{"compound": "V3Ti2Ge3", "space_group": "P63/mcm", "method": "DFT (PBEsol)", "magnetic moment per atom [Bohr magnetons per atom]": 0.31}
{"compound": "tetrataenite (NiFe)", "system": "(001) biaxial strain, ε_∥ = +1%, ε_⊥ = 0", "method": "DFT (PBE)", "magnetic moment per atom [Bohr magnetons per atom]": 1.64, "experiment": "unstrained NiFe (alloy, Fm-3m): saturation moment per atom 1.64 μB (magnetic induction)"}
{"compound": "BaMnPd₂", "space_group": "P4/mmm", "system": "using the BaMnAu₂ cell parameters", "method": "DFT (PBEsol)", "magnetic moment per atom [Bohr magnetons per atom]": 1.15}
{"compound": "Heusler Co₂MnGa", "space_group": "Fm3̄m", "method": "PW91", "magnetic moment per atom [Bohr magnetons per atom]": 1.03, "experiment": "saturation moment per atom 1 μB (cubic Heusler)"}
{"compound": "CdNiO2", "space_group": "Pmmm", "method": "DFT (PBE)", "magnetic moment per atom [Bohr magnetons per atom]": 0.00}
{"compound": "Mn2ZrTiO6", "space_group": "R3", "system": "+1.2% biaxial strain in the (0001) plane", "method": "LDA+U", "remark": "not the ground state", "magnetic moment per atom [Bohr magnetons per atom]": 1.00}
{"compound": "V₂WMoS₈", "space_group": "P6̄m2", "system": "(0001) biaxial strain, ε_∥ = +1.5%, ε_⊥ = 0", "method": "DFT-LDA", "magnetic moment per atom [Bohr magnetons per atom]": 0.00}
{"compound": "TiIn", "space_group": "P6̄m2", "method": "DFT (PBEsol)", "magnetic moment per atom [Bohr magnetons per atom]": 0.08}
{"compound": "EuGa3Al", "space_group": "I4mm", "method": "DFT (PBE)", "magnetic moment per atom [Bohr magnetons per atom]": 1.37}
{"compound": "CoPtNi₂", "space_group": "P2/m", "method": "DFT (PBE)", "magnetic moment per atom [Bohr magnetons per atom]": 0.87}
{"compound": "TiVI₆", "space_group": "P3̄1m", "system": "[0001] axis strained uniaxially by +1%", "method": "DFT (PBE)", "magnetic moment per atom [Bohr magnetons per atom]": 0.33}
{"compound": "Heusler TmCu₂In", "method": "r2SCAN meta-GGA", "magnetic moment per atom [Bohr magnetons per atom]": 0.42}